We ran MN15-L on B19 PdTi and found that its calculated band gap Eg is 0.0 eV.

When copper cyanide [R3m] is calculated with r2SCAN+rVV10, the hole effective mass mh* harmonically averaged over directions is 2.157 mₑ.

When CoOsCaC2 [I-4m2] is calculated with PBEsol+SOC, the electronic DOS in a window of about ±0.2 eV centered on the Fermi energy is 0.435 states/eV per atom.

We ran DFT (LDA) on CaBe2Ge2-type Co2UP2 and found that its formation energy per atom is -0.9 eV atom⁻¹.

We ran DFT-PBEsol on NbW6Mo [P4/mmm] and found that its a is 4.469 Å, its c-axis lattice parameter is 6.338 Å, its crystal density is 16.95 g/cc and its avg. NN distance rNN is 2.736 Å.

When NiLaO3 [Imma] is calculated with RPA@r2SCAN, the relative energy E_rel (reference: R-3c structure) is 2.33 meV atom⁻¹.

When Zn3BeSe4 [P-43m] is calculated with DFT-PBEsol, the volume per atom is 21 Å³ per atom.

When Ga2Mn3Ni3 [Pmmm] (lattice parameters set to Ni3Zn3Ga2 values) is calculated with DFT (r2SCAN), the net magnetic moment μ is 1.6 Bohr magnetons per atom.

When gallium monosulfide [R-3m] (biaxial ε∥ = -1%, (10-10) plane) is calculated with rev-vdW-DF2, the electron effective mass m* is 0.18 mₑ.

We ran r2SCAN+rVV10 on Ga2Ru4MnMg [P4/mmm] (pressurized to 5 GPa) (remark: doubtful) and found that its volume per atom is 13 Å³ per atom.

When C3S8 [P-1] is calculated with HSE06+D3(BJ), the calculated band gap Eg is 2.2 eV.

We ran DFT-PBEsol on Zn5Pb3S6Se2 [P3m1] and found that its volume per atom is 24 Å³ per atom.

When Na2BaGeSSe3 [P1] is calculated with DFT (LDA), the electron effective mass m* is 0.46 mₑ.

We ran PET-OMat-S (machine-learned potential) on Co2Ga2Ge [P-3m1] and found that its incompressibility is 140 GPa.

We ran HSE06+D3 on C10H10Br6IN2P [C2/m] (pressurized to 1 GPa) and found that its largest Br–ligand distance in the first coordination shell is 2.348 Å and its change in cell volume is -8.444 %.

We ran DFT (LDA) on Zn3Pt5 [Cmmm] (ε_[001] = +2%, uniaxial) and found that its calculated band gap Eg is 0.0 eV.

When Hf2Si5C7 [R3m] is calculated with DFT (r2SCAN), the crystal density is 5.815 g/cc, the avg. NN distance rNN is 1.922 Å, the a is 3.202 Å, the c-axis lattice parameter is 56.08 Å and the average Hf-site bond length (4 nearest neighbors) is 2.106 Å.

We ran rev-vdW-DF2 on zirconium(IV) telluride [P63/mmc] and found that its formation energy per atom is -0.8 eV atom⁻¹. Experiment gives ZrTe2 (P-3m1) a formation enthalpy of -294.1 kJ/mol, or -1.016 eV/atom (powder, 298.15 K, fluorine combustion calorimetry).

We ran DFT-PBEsol on LiAs3O8 [C2/m] (biaxial ε∥ = -3%, (001) plane) and found that its volume per atom is 12 Å³ per atom.

We ran hybrid DFT (HSE06) on tin dibromide [P-3m1] and found that its calculated band gap Eg is 2.7 eV. Experiment gives SnBr2 (Pnma) a band gap of 3.4 eV.

When PbPdY2 [P21/m] (lattice parameters set to Y2PdGe values) is calculated with DFT (r2SCAN), the avg. NN distance rNN is 2.875 Å and the average Pb-site bond length (9 nearest neighbors) is 3.029 Å.

We ran HSEsol on Ni3Mo [R-3m] and found that its electronic DOS in a window of about ±0.2 eV centered on the Fermi energy is 0.548 states/eV per atom, its near-EF spin polarization is -18.52 % and its maximum local spin moment is 1.066 μB.

We ran PBEsol+SOC on Ga6Cr6Mn [Immm] and found that its electronic DOS in a window of about ±0.4 eV centered on the Fermi energy is 0.757 states/eV per atom, its maximum local spin moment is 3.524 μB and its maximum magnitude of the site-projected orbital moment is 0.019 μB.

We ran MACE-MPA-0 (machine-learned potential) on IrUSi [Pnma] (biaxial ε∥ = +1.5%, (001) plane) and found that its volume per atom is 18 Å³ per atom.